Simulation summary

[HSE06] fergusonite lutetium tantalate [C2/c]: volume = 11.9 Å³/atom; vs lab value: LuTaO4 (P2/c): volume 11.92 Å³/atom (diffraction)
[r2SCAN] In2AlGaN2As2 [Pm], 1 + 1 superlattice: density = 5.541 g/cm³, mean distance to the nearest neighbour = 2.116 Å, lattice constant a = 6.147 Å, lattice constant b = 3.766 Å, lattice constant c = 6.526 Å, β of the conventional cell = 90.02 °
[r2SCAN+rVV10] MnS2 [P-3m1]: net magnetic moment = 1.00 μB/atom
[r2SCAN] Co1 Ni1 Pt4 [P4/nmm], 2:2 superlattice: formation energy = -0.15 eV/atom
[PBEsol] Fe1 Nb1 Zr1 [P4/mmm], 1:1 superlattice: formation energy = -0.06 eV/atom
[optB88-vdW] Ti3Te2Se [R32]: calculated band gap = 0.00 eV
[PBEsol] Cd4 S1 Se1 Te2 [I-4]: hole mass (harmonic mean over directions) = 0.171 m_e
[r2SCAN] Ge1 Mg2 O6 Sn1 [C2/m], 1:1 superlattice (remark: doubtful): hole mass (harmonic mean over directions) = 1.947 m_e
[HSE06] CaPb2Te3 [Immm]: volume = 34.0 Å³/atom
[r2SCAN+rVV10] Ni1 Ta1 [Pmma]: density of states within about 0.4 eV of the Fermi level = 0.909 states/eV per atom
[PBEsol] TaN (tantalum nitride) [P63/mmc]: formation energy = -1.25 eV/atom; vs lab value: TaN (phase not stated): formation enthalpy -58.2 kcal/mol (298 K)
[PBEsol] WNi2 [Cmcm]: volume = 12.0 Å³/atom
[r2SCAN] TiCo [Pm-3m]: density of states within about 0.4 eV of the Fermi level = 0.652 states/eV per atom, spin polarisation near the Fermi level = 64.09 %, largest spin moment on one atom = 1.365 μB
[HSE06] Co2 Fe1 Ru1 Sc8 [P21212], 2:2 superlattice: formation energy = -0.08 eV/atom
[PET-OMat-S (machine-learned potential)] Cr4CoRh [F-43m], 1 + 1 superlattice: elastic Debye temperature = 490.0 K
[MACE-MPA-0 (machine-learned potential)] Ga1 Ir3 Y2 [R-3m]: formation energy = -0.83 eV/atom